Simulation summary

At the PET-OMat-S+D3(BJ) (machine-learned potential) level, the Cd₃ZnSe₂Te₂ (11-20) surface (space group P3m1) (8.9 Å thick) shows a surface energy of 0.29 J/m2.
According to r2SCAN, the ordered Ta₀.₅Nb₀.₅N (100) surface (space group Imm2) (5.8 Å thick) has a work function of 4.32 eV.
According to PBEsol, a (001) film of HfC (about 12 Å thick, with Nb for the outermost Hf) has a density of states within about 0.2 eV of the Fermi level of 0.177 states/eV per atom.
At the r2SCAN level, ordered ZnSe₀.₇₅S₀.₂₅ (space group Pm-3m) shows a theoretical band gap of 0.00 eV.
According to PBEsol, the Mo₃CrN₄ (10-10) surface (space group P-3m1) (4.9 Å thick) (remark: doubtful) has a surface energy of 1.82 J/m2.
According to optB88-vdW, an ultrathin sheet of CdI2-type platinum diselenide (layer count 2) has an ionization potential of 4.98 eV.
At the PBE level, V_Pt× in PtPdNi₂ (space group Pmmm) (32-atom supercell, referenced to the pure elements) shows a formation energy of 1.72 eV.
According to rev-vdW-DF2, RhAl₃ (space group P4/mmm) has a density of states within about 0.4 eV of the Fermi level of 0.398 states/eV per atom.
According to PET-OMat-S (machine-learned potential), Nᵢ× in osmium (space group P6₃/mmc) (in-plane strain: +1.5% biaxial, plane: (0001), cell size: 36 atoms, μi = μi(pure element)) has a formation energy of 3.21 eV.
At the PBEsol level, Ta₂RuCo (space group P4/mmm) (remark: not the ground state) shows a formation energy of -0.19 eV/atom.
According to HSE06@PBE, the ordered InP₀.₅As₀.₅ (11-20) surface (space group P3m1) (8.4 Å thick) has a theoretical band gap of 1.89 eV.
According to PET-OMAD-S (machine-learned potential), ordered Cd₀.₅Hg₀.₅Se (space group P3m1) has a formation energy of -0.38 eV/atom.
According to r²SCAN+D3(BJ)-ATM, Ti₃F₆Br₅Cl (space group C2) has a formation energy of -2.59 eV/atom.
At the r²SCAN+rVV10 level, Ti4Nb3Al9 (space group P4/mmm) shows a density of states within about 0.4 eV of the Fermi level of 0.577 states/eV per atom.
According to MACE-MPA-0 (machine-learned potential), Rb3TlGa4Se4Te4 (space group C222) has a volume of 32.9 Å³/atom.
At the PBE level, ordered Si₀.₅Sn₀.₅ (space group Pmma) shows a bulk modulus of 54 GPa.
At the SevenNet-0+D3(BJ) (machine-learned potential) level, SrTeO3 (space group P21/m) shows a bulk modulus of 44 GPa.
At the r²SCAN+SOC level, the hcp ruthenium (0001) surface (space group P6₃/mmc) (8.5 Å thick) (remark: doubtful: it includes the strain energy of another functional's geometry) shows a surface energy of 2.80 J/m2.
According to PBE, the bismuth-I (11-20) surface (13.7 Å thick) has a mean distance to the nearest neighbour of 3.062 Å, a distance between the film's outermost nuclei of 11.28 Å and a shortest distance between two atoms of 3.054 Å.
According to PBEsol, a neutral F interstitial in In2AlN3 (space group P3m1) (36-atom cell) (remark: doubtful: the moment doesn't fit the electron count, so bands are partly filled on this k-mesh) has a net spin moment of the cell of 0.750 μB and a largest spin moment on one atom of 0.169 μB.
At the PET-OMAD-S (machine-learned potential) level, Cd3Zn2S3Se2 (space group P1) shows a volume of 23.6 Å³/atom.
According to PET-OMat-S (machine-learned potential), Sc₂TiRu₃ (space group P-3m1) has a formation energy of -0.59 eV/atom.
According to PBE, the (110) surface of RuIr (space group P4/mmm) (7.7 Å film) has a surface energy of 3.03 J/m2.
At the r2SCAN level, V_Sr× in SrPd₂As₂ (space group I4/mmm) (25-atom supercell, referenced to the pure elements) (remark: doubtful: it includes the strain energy of another functional's geometry) shows a formation energy of 3.94 eV.
At the LDA level, Si_C× in Si₂CGe (space group P6₃mc) (simulation box of 32 atoms) shows a density of states within about 0.4 eV of the Fermi level of 0.158 states/eV per atom.
At the PBE level, Fe_Si (site 1 of 2) in LuSi₂NbO₈ (space group I-4m2) (sublattice concentration 1/6) (remark: doubtful: it includes the strain energy of another functional's geometry) shows a substitution energy of 5.65 eV.
At the LDA+U level, SnPbZrTiO₆ (space group Pmm2) (remark: doubtful: it relaxed to a cell whose proportions differ from the given one's by over 8%) shows a hole mass (harmonic mean over directions) of 0.462 m_e and an energy of mixing from Pb2ZrTiO6 and Sn2ZrTiO6 in the P4mm structure of 0.838 meV/atom.
According to PBEsol, the (11-20) surface of PbCdTe2 (space group R-3m) (6.6 Å film) has a mean distance to the nearest neighbour of 2.916 Å, a distance between the film's outermost nuclei of 4.566 Å and a shortest distance between two atoms of 2.803 Å.
At the rev-vdW-DF2 level, 2H-tungsten disulfide (space group P6₃/mmc) shows a volume of 18.0 Å³/atom. In experiments on it, the volume is 17.68 Å³/atom (diffraction).
At the PBE+D3 level, the hexagonal lanthanum oxide (0001) surface (12.1 Å thick) (remark: doubtful: it includes the strain energy of another functional's geometry) shows a surface energy of 0.91 J/m2.
At the HSE06@PBE level, Al₆As₂PSb₃ (space group Cm) shows a theoretical band gap of 1.00 eV.
At the PET-OMat-S (machine-learned potential) level, CoPtNi (space group P3m1) shows a bulk modulus of 208 GPa.